{"formula": "Bi2ZnZrO6", "sg": "P21/c", "xc": "r2SCAN+rVV10", "total magnetic moment per atom [μB/atom]": 0.00}
{"formula": "cubic Mg3Fe12Ni8B6", "sg": "Fm-3m", "xc": "r2SCAN", "total magnetic moment per atom [μB/atom]": 1.19}
{"formula": "monoclinic CuNi4Se5", "sg": "C2/c", "xc": "r2SCAN+rVV10", "formation enthalpy [eV/atom]": -0.30}
{"formula": "orthorhombic antimony selenide", "xc": "r2SCAN+rVV10", "formation enthalpy [eV/atom]": -0.29, "lab value": "formation enthalpy -128 kJ/mol (at 298.15 K, by direct synthesis calorimetry)"}
{"formula": "MgSiO2(CO3)", "sg": "C2", "xc": "r2SCAN+rVV10", "total magnetic moment per atom [μB/atom]": 0.00}
{"formula": "monoclinic Y2ZnRuO6", "sg": "P21/m", "xc": "r2SCAN", "volume [Å³ per atom]": 12.2}
{"formula": "rhombohedral Fe2GaCrO6", "sg": "R3", "xc": "r2SCAN+U", "shear modulus [GPa]": 100, "Young's modulus E [GPa]": 261}
{"formula": "orthorhombic Ba2ZnP2", "sg": "Ibam", "xc": "r2SCAN", "volume [Å³ per atom]": 28.7}
{"formula": "Cu2Co2Pd12S7", "sg": "P-43m", "xc": "r2SCAN", "mass per unit volume [g/cm3]": 8.30, "ΔE vs. competing phases [meV atom⁻¹]": 36, "cohesive energy [eV/atom]": 4.08, "DOS at the Fermi level [per eV per atom]": 0.31}
{"formula": "tetragonal FeOsO4", "sg": "P-421m", "xc": "r2SCAN+U", "volume [Å³ per atom]": 10.7}
{"formula": "SrGe2O5", "sg": "P43", "xc": "r2SCAN+U", "volume [Å³ per atom]": 12.8}
{"formula": "Mo2S3", "sg": "Fmm2", "xc": "rev-vdW-DF2", "volume [Å³ per atom]": 19.5, "lab value": "Mo2S3 (P21/m): volume 16.48 Å³/atom (diffraction)"}